Computed values

DFT-r2SCAN gives Y3InO6 in Ia-3 a volume of 14.5 Å³/atom.
HSE06+D3 predicts that La2GeI2 in P-3m1 has a volume of 35.7 Å³/atom. Experiment gives La2GeI2 (P-3m1) a volume of 37.29 Å³/atom (diffraction).
r2SCAN+rVV10 gives NaCaBS3 in P-6 a volume of 20.7 Å³/atom.
DFT-r2SCAN gives HfAl5 in P4/mmm a volume of 16.6 Å³/atom.
DFT-r2SCAN predicts that LiMoO3 in R3c has a volume of 10.2 Å³/atom.
r2SCAN+rVV10 gives NaYMgSb2 in P3m1 a volume of 28.2 Å³/atom.
DFT-r2SCAN gives NaCa2Cu3Sb3 in Pnma a volume of 21.8 Å³/atom.
DFT-r2SCAN gives Fe2IrGe in F-43m a volume of 12.9 Å³/atom.
DFT-r2SCAN predicts that BePdS2 in P-4m2 has a volume of 16.6 Å³/atom.
DFT-PBE gives MgNbPt in F-43m a volume of 19.8 Å³/atom.
r2SCAN+rVV10 gives lead bromoiodide (PbIBr) in P21/m a volume of 36.4 Å³/atom.
r2SCAN+rVV10 gives LiAg3Br4 in P-43m a volume of 28.2 Å³/atom.